Formula & Symmetry & System & Theory & Remark & Result & observed \\
\hline
trigonal SiGe & P3m1, #156 & at 2 GPa & PBE0 & - & calculated E$_g$ 1.7 eV & Si0.5Ge0.5 (alloy, amorphous): optical gap 1.43 eV (film, hydrogenated a-Si,Ge:H, about 50 at.% Ge, magnetron sputtered, Tauc plot) \\
SnC & P63mc & - & HSE06@PBE & - & calculated E$_g$ 1.7 eV & - \\
orthorhombic Cs$_3$Rb$_3$O$_2$Br$_2$ & Fmmm, #69 & (001) plane strained biaxially by +1.5% & GGA-PBE & - & a 11.33 Å; lattice parameter b 11.66 Å; c 11.72 Å; density ρ 3.635 g/cm³; average nearest-neighbor distance 3.115 Å; shortest Br nearest-neighbour distance 4.064 Å & - \\
CrAsS$_4$ & - & 2D sheet & SCAN & not the ground state & calculated E$_g$ 0.8 eV & - \\
alpha-quartz GeO2 & P3221 & - & LDA & - & bulk modulus K 47 GPa & bulk modulus 26.5 GPa (quartz structure, isothermal, fitted pressure derivative 16.8, static compression) \\
β-Si$_3$N$_4$ & P6$_3$/m, #176 & starting from the P63 structure & vdW-DF2 & - & heat of formation -1.2 eV per atom & formation enthalpy -828 kJ/mol (powder, 298.15 K, fluorine combustion calorimetry) \\
SnSi3Ge4 & P-43m & -0.75% biaxial strain in the (111) plane & GGA-PBEsol & - & a 5.665 Å; density ρ 4.508 g/cm³; average nearest-neighbor distance 2.433 Å; shortest Ge nearest-neighbour distance 2.414 Å; longest Ge bond length in the first coordination shell 2.569 Å & - \\
monoclinic Ga$_6$P$_3$As$_2$Sb & Cm, #8 & (010) plane strained biaxially by +1% & PBE0@PBE & - & calculated minimum direct band gap 1.536 eV & - \\
monoclinic Co$_{10}$Rh$_5$Ni & Pm, #6 & - & r2SCAN+rVV10 & - & density of states N(E) averaged over approximately E$_F$ ± 0.4 eV 0.799 states/eV per atom; spin polarization near the Fermi level -52.28 %; maximum local spin moment 2.067 μ_B & - \\
AgCu5Sb2 & Amm2 & +1% biaxial strain in the (001) plane & GGA-PBE & - & density of states N(E) averaged over approximately E$_F$ ± 0.2 eV 0.256 states/eV per atom; E$_{strain}$ 0.793 meV/atom; mean in-plane stress σ$_∥$ (positive = tensile) 0.785 GPa & - \\
orthorhombic HfZrSi$_2$O$_8$ & C222, #21 & - & GGA-PBE & - & V/N 12 Å³ per atom & - \\
MnFeCoSi & F-43m & on the lattice of RuFeCoSi & LDA & - & average nearest-neighbor distance 2.453 Å; ⟨d⟩ from the Mn site to its 8 NNs 2.453 Å & - \\
monoclinic Si$_5$GeN$_8$ & Cc, #9 & - & rSCAN & doubtful: it includes the strain energy of another functional's geometry & heat of formation -1.1 eV per atom & - \\
rhombohedral MgCrPCl & R3m, #160 & - & PBE+D3(BJ) & - & magnetic moment per atom 1.0 μB/atom & - \\
orthorhombic NaLiCu$_2$Se$_2$ & Immm, #71 & - & GGA-PBEsol & - & calculated minimum direct band gap 0.793 eV & - \\
LiNbO3-type ZnTiO$_3$ & - & - & GGA-PBE & - & a 5.140 Å; c 13.94 Å; density ρ 5.035 g/cm³; average nearest-neighbor distance 1.903 Å & a = 5.095, c = 13.718 Å (LiNbO3 type); ZnTiO3 (R-3): density 5.16 g/cm³ \\
tetragonal Pt$_2$CoNiAl$_4$ & P4/mmm, #123 & - & GGA-PBEsol & - & calculated E$_g$ 0.0 eV & - \\
orthorhombic KLaTi$_2$O$_6$ & Amm2, #38 & (001) plane strained biaxially by +0.5% & RPBE & - & V/N 13 Å³ per atom & - \\
rhombohedral Mg$_2$Cd$_2$Zn$_3$O$_7$ & R3m, #160 & (0001) plane strained biaxially by -2.4% & GGA-PBE & - & V/N 13 Å³ per atom & - \\
Pb2GeSn & P3m1 & - & PET-MAD-S 1.6 (machine-learned potential) & without LO-TO splitting & ω$_{max}$(Γ) 183 cm-1 & - \\
half-Heusler TiPtGe & F$\bar{4}$3m, #216 & - & LDA & - & softest optical mode frequency at q = 0 (negative if unstable) 203.6 cm-1; relative permittivity ε$_r$ (electronic contribution, averaged over directions) 19.10; static refractive index n(0) averaged over directions 4.370; birefringence (n$_e$ − n$_o$) 0.000 & - \\
triclinic LuAgV$_4$O$_{12}$ & P$\bar{1}$, #2 & - & GGA-PBE & doubtful: it includes the strain energy of another functional's geometry & heat of formation -2.4 eV per atom & - \\
rhombohedral Fe$_2$PBr & R$\bar{3}$m, #166 & - & LDA & - & average v$_F$ 1.491 10⁵ m/s; maximum local spin moment 0.966 μ_B & - \\
zinc-blende SiSn & - & - & LDA & - & E − E(Pm) -11.15 meV/atom & - \\
orthorhombic Ga$_2$S$_2$Se & Imm2, #44 & (100) plane strained biaxially by +2.4% & HSE06@PBE & - & calculated minimum direct band gap 1.427 eV & - \\
tetragonal Cs$_2$KCoF$_5$ & P4/mbm, #127 & - & r²SCAN & - & magnetic moment per atom 0.3 μB/atom & - \\
Cd2Sn2AsP3 & Pc & - & GGA-PBE & - & calculated E$_g$ 0.0 eV & - \\
RuNi & P4/mmm & +3% uniaxial strain along [100] & r²SCAN & - & density of states N(E) averaged over approximately E$_F$ ± 0.2 eV 1.222 states/eV per atom; average v$_F$ 4.163 10⁵ m/s; E$_{strain}$ 7.590 meV/atom; stress along the uniaxial loading direction (positive for tension) 6.335 GPa & - \\
Mn4Sb2O9 & Pbam & - & PBE+U & - & V/N 14 Å³ per atom & - \\
trigonal AuBO$_2$ & P3m1, #156 & - & r²SCAN & - & V/N 10 Å³ per atom & - \\
HgGeSe2 & Pmn21 & -1.2% biaxial strain in the (001) plane & PET-MAD-S 1.6+D3(BJ) (machine-learned potential) & doubtful: it relaxed to a cell whose proportions differ from the given one's by over 8% & V/N 24 Å³ per atom & - \\
hexagonal MgCd$_4$O$_5$ & P6$_3$mc, #186 & - & GGA-PBEsol & - & V/N 15 Å³ per atom & - \\